{"formula": "Ti4MoB2HTe", "sg": "C2/m", "xc": "r²SCAN", "cell volume per atom [Å³/atom]": 12.5}
{"formula": "Cu3Hg2Al3Te8", "sg": "P-4", "case": "H_i defect", "xc": "the study of a defect (r²SCAN, against HSE06's band edges)", "formation energy of the defect with the Fermi level at mid-gap, under growth conditions that favour it [eV]": 1.70}
{"formula": "VO(AsO4)", "sg": "P21/c", "xc": "r²SCAN+rVV10", "self-trapping energy EST for electrons [eV]": 0.60, "depth of the electron polaron state below the conduction band minimum [eV]": 1.33, "EST (electron localised on a metal or metalloid) [eV]": 0.60}
{"formula": "Sr3LaSbTe3", "sg": "P4/mmm", "xc": "r²SCAN+rVV10", "modulus of rigidity [GPa]": 26, "E [GPa]": 65}
{"formula": "Sr6HfO8", "sg": "Fm-3m", "xc": "SCAN", "formation energy [eV/atom]": -3.18}
{"formula": "Ni(NO3)2", "sg": "Pa-3", "xc": "r²SCAN+U", "mass per unit volume [g/cm^3]": 2.98, "decomposition energy ΔEd (compound minus competing phases) [meV/atom]": -135}
{"formula": "WOsIr2", "sg": "Cmcm", "xc": "r²SCAN", "B0 [GPa]": 390}
{"formula": "Ru2NbAl", "sg": "Fm-3m", "case": "(110) surface", "xc": "r²SCAN", "E_vac − EF [eV]": 4.48}
{"formula": "La5Tl2", "sg": "C2/c", "xc": "r²SCAN", "total magnetic moment per atom [Bohr magnetons per atom]": 0.00}
{"formula": "LiIr3Ge2 (0 0 1)", "sg": "Pnma", "xc": "r²SCAN", "surface energy [J/m^2]": 1.51}
{"formula": "AlN", "sg": "Pbam", "xc": "HSE06", "calculated band gap Eg [eV]": 5.39, "observed": "AlN (2H, P63mc): band gap 6.2 eV (300 K)"}
{"formula": "CsCdAlTe3", "sg": "C2221", "xc": "HSE06", "calculated minimum direct energy gap [eV]": 2.74, "calculated band-gap energy (incl. SOC) [eV]": 2.39}
{"formula": "Mg3ZnO3(OH)F", "sg": "P-3m1", "xc": "HSE06+D3", "cell volume per atom [Å³/atom]": 9.3}
{"formula": "YThSi2 (0 0 1)", "sg": "C2/c", "xc": "RPBE", "adsorption energy of atomic nitrogen at the GGA-RPBE level [eV]": -1.05}
{"formula": "CaCoGe", "sg": "P4/nmm", "xc": "r²SCAN", "modulus of rigidity [GPa]": 45, "E [GPa]": 110}
{"formula": "Hf2TiO6", "sg": "C2/m", "xc": "HSE06", "calculated band gap Eg [eV]": 4.58}
{"formula": "Mg4Fe7Cr(SO4)8F8", "sg": "P-1", "xc": "r²SCAN+U", "modulus of rigidity [GPa]": 36, "E [GPa]": 92}
{"formula": "Ba3Pd2 (0001)", "sg": "P63/mmc", "xc": "r²SCAN", "E_vac − EF [eV]": 2.20}
{"formula": "Os2VGe", "sg": "Fm-3m", "xc": "r²SCAN+rVV10", "total magnetic moment per atom [Bohr magnetons per atom]": 0.25}
{"formula": "A15 Ta3Si", "sg": "Pm-3n", "xc": "r²SCAN", "B0 [GPa]": 206}
{"formula": "BaMgTe2", "sg": "R-3m", "xc": "r²SCAN+rVV10, with faces that a learned potential relaxed and DFT didn't", "E_f (5 nm NP, from slabs relaxed by MLIP, not DFT) [eV/atom]": -1.375}
{"formula": "Ti2V4C5", "sg": "P2/m", "xc": "r²SCAN", "total magnetic moment per atom [Bohr magnetons per atom]": 0.00}
{"formula": "Sn2GeO6", "sg": "P21/c", "xc": "HSE06", "calculated band gap Eg [eV]": 3.02}
{"formula": "Ti8Ru13Ge7", "sg": "P-1", "xc": "r²SCAN", "modulus of rigidity [GPa]": 114, "E [GPa]": 295}
{"formula": "TlMg3Zn8Te12 (0 0 1)", "sg": "P1", "xc": "r²SCAN", "remark": "may be polar", "surface energy [J/m^2]": 0.33}
{"formula": "Cs3Al12O5N9", "sg": "P-42m", "case": "(001) surface", "xc": "r²SCAN+rVV10", "E_vac − EF [eV]": 1.78}
{"formula": "K2NaAlAs2", "sg": "Ibam", "xc": "r²SCAN+rVV10", "total magnetic moment per atom [Bohr magnetons per atom]": 0.00}
{"formula": "CaCdIn4Se4S4", "sg": "F-43m", "xc": "r²SCAN+rVV10", "cell volume per atom [Å³/atom]": 25.6}
{"formula": "Pr2O2Te", "sg": "I4/mmm", "xc": "r²SCAN", "remark": "4f levels left out", "calculated band gap Eg [eV]": 2.05, "observed": "band gap 2.6 eV (powder, diffuse reflectance)"}
{"formula": "Ba3CrO5", "sg": "I4/mcm", "xc": "r²SCAN+U", "formation energy [eV/atom]": -2.80}
{"formula": "TaIr7", "sg": "P4/mmm", "xc": "r²SCAN", "modulus of rigidity [GPa]": 230, "E [GPa]": 569}
{"formula": "CuBS2", "sg": "Pna21", "xc": "r²SCAN", "formation energy [eV/atom]": -0.44}